LaBiTe (Pnma, #62) | r2SCAN+SOC | electron effective mass m* 0.44 m₀
Zr2TiSe6 (P-31m, #162) | rev-vdW-DF2 | formation energy per atom -1.28 eV per atom
Rh3Co (P63/mmc, #194), Pt-for-Rh substitution (PtRh), on 1 of 18 sublattice sites | r²SCAN | cell length a 5.344 Å | lattice parameter c 4.301 Å | mean dopant–neighbour distance over the 12 closest atoms 2.675 Å | atomic volume change ΔΩ/Ω0 0.476 %
Sc8Se (P-62m, #189) | r²SCAN | DOS within ~0.4 eV of EF 1.044 states/eV per atom
La4Ti3O12 (R-3, #148), Ta-for-Ti substitution (TaTi) (site 2 of 2), on 1 of 6 sublattice sites | r²SCAN | energy of substitution 1.44 eV
FeCo7Ni4 (Cm), Cu substituting for Ni (next to 3 Co, 2 Fe and 7 Ni), 1 in 12 | PET-OMat-S (machine-learned potential) | energy of substitution 0.36 eV
Y2CS (P63/mmc, #194) | r2SCAN+rVV10 | harmonic mean of the directional hole effective masses 0.388 m₀
BaAuP (P-3m1), neutral Ba vacancy, 54-atom cell | r²SCAN | avg. 1NN radial relaxation around the defect (+ outward, − inward) -0.005 Å | greatest distance moved by any host atom 0.113 Å
TiW (Pmmn, #59), neutral Ti monovacancy (VTi) (next to 8 Ti and 6 W), 32-site supercell | PBEsol | DOS within ~0.4 eV of EF 1.123 states/eV per atom
alpha-PbCl2-type MnF2, (001) face, film 13.7 angstroms in thickness | HSEsol (remark: not the ground state) | net spin moment 1.67 μ_B/atom
CaLa4Y (P4/mmm), (110) surface, 10.4 Å film | r²SCAN | average nearest-neighbor distance ⟨dNN⟩ 3.581 Å | slab thickness between the outermost nuclei 8.391 Å | shortest interatomic distance 3.524 Å
SrS2 (C2/c, #15), (010) face, film 9.0 angstroms in thickness | HSE06 | theoretical electronic band gap 2.55 eV; vs observed: SrS2 (C2/c): band gap = 2.47 eV (nanostructure, diffuse reflectance)
InGa2Sb3 (Cmc21, #36), (110) face, film 13.0 angstroms in thickness | r²SCAN | conduction band minimum below the vacuum level 3.79 eV
InGa2TeSe2 (Cm, #8), freestanding sheet, 2L | r2SCAN+D3(BJ) | cleavage energy Ecl 0.28 J m-2
Y6CoBr10 (P-1, #2), (010) face, film 8.0 angstroms in thickness | HISS | largest local spin magnetic moment μ_spin 1.347 μB
Sc10TaGe5 (Amm2), far pair | LAK | DOS within ~0.4 eV of EF 0.682 states/eV per atom